Calculated properties

Nb5MoC3N3 in P3m1, #156 was studied in PBEsol, where its average volume per atom equals 10.5 Å³ per atom.
Within PBEsol, HfThF8 in I-4m2 is found to have a static εr of 8.6.
Ca2LaS3 in P-3m1, #164 was studied in PET-OMat-S (machine-learned potential), where its bulk elastic modulus equals 62 GPa.
Ag2AsS3 in Imm2, #44 ((100) plane strained biaxially by -4.5%, remaining dimensions unchanged) was studied in r2SCAN, where its frequency of the lowest Γ-point optical mode (negative values denote imaginary frequencies) equals 35.47 1/cm.
Al4NP3 in Amm2, #38 was studied in HSE06, where its calculated energy band gap equals 0.47 eV.
Within MS2, BaPtSb2 in P2/m is found to have an electronic density of states near the Fermi level (within about 0.2 eV) of 0.159 states/eV per atom and an average electron speed at the Fermi level of 5.498 10⁵ m/s.
In the lab, unstrained SiC (3-layer polytype, F-43m) shows a highest zone-centre phonon of 795 cm⁻¹ (Raman). 33R-silicon carbide in R3m, #160 ((11-20) plane strained biaxially by +1%, remaining dimensions unchanged) was studied in r2SCAN (remark: without LO-TO splitting), where its top zone-centre optical mode equals 943 1/cm.
NaInS2 in P-3m1, #164 was studied in LDA, where its harmonic mean of the directional hole effective masses equals 0.677 m_0.
Experiment gives unstrained Li2Te (Fm-3m) a volume of 22.93 Å³/atom (diffraction). antifluorite lithium telluride in Fm-3m, #225 (-1% biaxial strain parallel to (001)) was studied in LC-ωPBE, where its average volume per atom equals 21.9 Å³ per atom.
SrCaAu2Sb2 in Cm, #8 was studied in PET-OMAD-S (machine-learned potential), where its largest normal-mode wavenumber at the simulation cell's Brillouin-zone center equals 181.6 1/cm.
MgRhZnGa in F-43m, #216 was studied in PBEsol (remark: without LO-TO splitting), where its top zone-centre optical mode equals 293 1/cm.
Within r2SCAN0, CsZnAs in C2/m (at 2 GPa) is found to have a calculated energy band gap of 2.70 eV.
Within SOGGA, Ga2AlBN4 in P-42m, #111 ((001) plane strained biaxially by +1.5%, remaining dimensions unchanged) is found to have a calculated energy band gap of 2.71 eV.
GaAl2P3 in P3m1 (at 1.5 GPa) was studied in PET-MAD-S 1.6 (machine-learned potential), where its average volume per atom equals 20.1 Å³ per atom.
Cd2InN in R-3m was studied in r2SCAN, where its electronic density of states near the Fermi level (within about 0.2 eV) equals 0.354 states/eV per atom, its average electron speed at the Fermi level equals 5.368 10⁵ m/s, its Drude plasma energy ħω_p averaged over directions equals 4.876 eV, its in-plane Drude plasma frequency equals 5.376 eV, its ρ0λ averaged over transport directions equals 17.50 10⁻¹⁶ Ω m² and its basal-plane ρλ equals 16.28 10⁻¹⁶ Ω m².
Ba2InSi3 in Cm, #8 was studied in rev-vdW-DF2, where its calculated energy band gap equals 0.00 eV.
Within HSE06, CdHgMn2Te4 in P3m1 (on the lattice of CdHgZn2Te4) is found to have a calculated energy band gap of 1.15 eV.
Within HSE06, CdInGaTe4 in I-4, #82 is found to have an average volume per atom of 34.3 Å³ per atom.
Hf2TiNbGe2 in P-4m2 was studied in PBEsol, where its bulk elastic modulus equals 155 GPa.
Within PBEsol, YPd2In in Fm-3m, #225 is found to have a room-temperature resistivity of 23.1 uOhm cm.
Within r2SCAN, Ti2VSi3 in Amm2, #38 (+1.6% biaxial strain parallel to (100)) is found to have an electronic density of states near the Fermi level (within about 0.2 eV) of 0.598 states/eV per atom, a strain energy of 4.159 meV per atom and an average in-plane stress (tensile positive) of 2.842 GPa.
Mn2OsC6As6 in P-31m, #162 was studied in mBEEF (remark: doubtful: it includes the strain energy of another functional's geometry), where its E_f equals 1.13 eV/atom.
Within r2SCAN, Cs2Ag2TiTe4 in C222 (remark: without LO-TO splitting) is found to have a top zone-centre optical mode of 276 1/cm.
Experiment gives unstrained MoN (phase not stated) a band gap of 0 eV (a metal, no gap). Within GW (G0W0 from PBEsol), WC-type molybdenum mononitride in P-6m2, #187 (under +2.25% shear between [1-100] and [11-20]) is found to have a calculated energy band gap of 0.00 eV.